Simulation summary

DFT (r2SCAN) run on trigonal In4Al2NAs5 [#156], (0001) plane strained biaxially by -3% finished: strain normal to the (0001) plane = 1.632 %
DFT (r2SCAN) run on SrCa3Cu4 [P3m1] finished: lattice constant a = 4.188 Å, lattice constant c = 14.53 Å, density = 3.477 g/cm³, mean distance to the nearest neighbour = 2.743 Å
DFT (r2SCAN) run on trigonal PbMg7S6Se2 [#156] finished: mean electron mass = 1.27 electron masses
DFT (r2SCAN) run on monoclinic Ta3W2 [#12] finished: bulk modulus = 244 GPa [observed: Ta0.6W0.4 (alloy, Im-3m): bulk modulus = 237.9 GPa (298 K, ultrasonic pulse superposition)]
SOGGA run on triclinic copper tungstate, under uniaxial strain of +3% in the [001] direction finished: volume = 11.1 Å³ per atom [observed: unstrained CuWO4 (P-1): volume = 11.10 Å³/atom (diffraction)]
hybrid DFT (HSE06) run on 2H-tungsten ditelluride, under uniaxial strain of +0.75% in the [11-20] direction finished: median energy of the optical transitions = 4.089 eV
vdW-DF2 run on cubic ZrRuCoMg [#216] (remark: doubtful: it includes the strain energy of another functional's geometry) finished: energy of formation = -0.27 eV per atom
MACE-MPA-0 (machine-learned potential) run on cubic MgTaRh2 [#225] finished: shear modulus (Hill average) = 28.92 GPa, Young's modulus (Hill average) = 82.13 GPa, elastic constant C11 = 173.0 GPa, elastic constant C12 = 170.4 GPa, elastic constant C44 = 90.12 GPa, Poisson's ratio (Hill average) = 0.420
PBEsol+DMFT run on V3Hf4Ga [Pmmm] finished: largest lasting moment of a d shell in the paramagnet = 1.673 μB, largest instantaneous moment of a d shell = 2.404 μB
DFT (r2SCAN) run on Co3NiCu2 [Amm2] finished: density of states within about 0.2 eV of the Fermi level = 0.809 states/eV per atom, spin polarisation near the Fermi level = -68.60 %, largest spin moment on one atom = 1.982 μB
hybrid DFT (HSE06) run on orthorhombic Cd2HfZrN4 [#65] (remark: doubtful: it includes the strain energy of another functional's geometry) finished: energy relative to the P2/m order = 246.7 meV/atom
GW (G0W0 from LDA) run on orthorhombic scandium tantalate [#65] finished: calculated smallest direct gap = 4.300 eV
PET-OMat-S+D3(BJ) (machine-learned potential) run on C5H5NO3S [P21/c] finished: lowest optical phonon at the zone centre (negative if imaginary) = 27.10 cm⁻¹
WC run on tetragonal Lu2SnTe [#122] (remark: doubtful: it includes the strain energy of another functional's geometry) finished: energy of formation = -0.34 eV per atom
r2SCAN+D3(BJ) run on rhombohedral In3Te4 [#166], under uniaxial strain of +0.8% in the [1-100] direction finished: volume = 31.1 Å³ per atom
PET-OMAD-S (machine-learned potential) run on tetragonal Ti8LiPdZn2 [#139] finished: lowest optical phonon at the zone centre (negative if imaginary) = 93.45 cm⁻¹